First-principles data

We ran DFT (PBE) on rhombohedral ZnMnC2O6 [R-3] (remark: doubtful: it includes the strain energy of another functional's geometry) and found that its E_form is -1.41 eV/atom.

We ran DFT (LDA) on hexagonal AlN [P-6m2] and found that its E_form is -1.20 eV/atom. As measured, AlN (P63mc) has a formation enthalpy of -318 kJ/mol, or -1.65 eV/atom (298 K, Kubaschewski thermochemical tables).

When orthorhombic MgSrO2 [Pnma] is calculated with DFT (r2SCAN), the E_form is -2.87 eV/atom.

When monoclinic VSiC2 [Pm] is calculated with DFT (PBE), the E_form is 0.06 eV/atom.

When trigonal In2Li [P-3m1] is calculated with DFT (PBEsol), the E_form is -0.17 eV/atom.

We ran PET-MAD-S 1.6 (machine-learned potential) on trigonal Al3In3PSb5 [P3m1] and found that its E_form is -0.23 eV/atom.

When cubic Al2Ni [Fm-3m] is calculated with SevenNet-0 (machine-learned potential), the E_form is -0.52 eV/atom.

When monoclinic Al4NiCo2 [Cm] is calculated with DFT (r2SCAN), the E_form is -0.45 eV/atom.

When orthorhombic GaIn3AsP3 [Pmm2] is calculated with DFT (PBEsol), the E_form is -0.22 eV/atom.

When tetragonal Zr2CaSrO6 [I-42m] is calculated with DFT (LDA) (remark: doubtful: it includes the strain energy of another functional's geometry), the E_form is -3.67 eV/atom.

We ran DFT (r2SCAN) on tetragonal YHF2 [P4/mmm] (remark: doubtful: it includes the strain energy of another functional's geometry) and found that its E_form is -3.05 eV/atom.

We ran MACE-MPA-0+D3(BJ) (machine-learned potential) on In7GaTe4Se4 [Pm] and found that its E_form is -0.38 eV/atom.

We ran DFT (PBE) on tetragonal MnPr2Ge2 [P4/mbm] and found that its E_form is -0.53 eV/atom.

We ran DFT (LDA) on cubic FeCdBaH6 [F-43m] and found that its E_form is -0.30 eV/atom.

We ran DFT (PBEsol) on Si3Ge2Sn [P3m1] and found that its E_form is 0.09 eV/atom.

When trigonal ZrW3N4 [P3m1] is calculated with PET-OMat-S (machine-learned potential), the E_form is -0.33 eV/atom.